compound, symmetry, case, theory, remark, result
PdIn2, Fm-3m, -, r2SCAN, -, magnetization M 0.00 μ_B/atom
Cd2Si2SbAs3, C2, -, r2SCAN+rVV10, -, magnetization M 0.00 μ_B/atom
ordered Hg0.25Zn0.75Se, P-43m, -, r2SCAN, -, magnetization M 0.00 μ_B/atom
Au2Bi, Fd-3m, -, r2SCAN+rVV10, -, formation energy 0.01 eV per atom
Sc4BS3, Cmmm, -, r2SCAN+rVV10, -, density 3.50 g/cc; ΔE vs. competing phases 23 meV atom⁻¹; E_coh per atom 5.87 eV per atom; DOS at the Fermi level 0.23 per eV per atom
AlGe26Te27, Fm-3m, -, HSEsol, -, formation energy -0.05 eV per atom
LaAs2P3, P21/m, -, HSE06, -, theoretical minimum vertical gap between the valence and conduction bands 1.00 eV; theoretical energy gap including spin-orbit interaction 0.28 eV; density 4.77 g/cc; ΔE vs. competing phases 72 meV atom⁻¹
Ti3V2Si3, P63/mcm, -, r2SCAN, -, formation energy -0.80 eV per atom
CaPb7Ti12O32, Cm, (010) surface plane, r2SCAN+rVV10, -, surface energy γ 1.22 J/m^2
Mg2Ag5Sn, P4/mmm, -, r2SCAN, -, shear modulus μ 23 GPa; E 62 GPa
KMo3Se3, P63/m, (10-10) surface plane, RPBE, "on (10−10), C next to K, O to K and Se", "activation barrier Ea for dissociating gaseous CO2 on the surface, calculated with the RPBE functional 3.101 eV; DFT-RPBE CO2 dissociation barrier relative to the adsorbed molecule 3.25 eV; RPBE transition-state energy for CO2 dissociation 3.10 eV"
CaNb2O4, Pbcm, -, "a hybrid's calculation of manganese's light (HSE06 ΔSCF on r2SCAN+U's structure, scaled to measurement)", -, Eem(Mn²⁺) 1.872 eV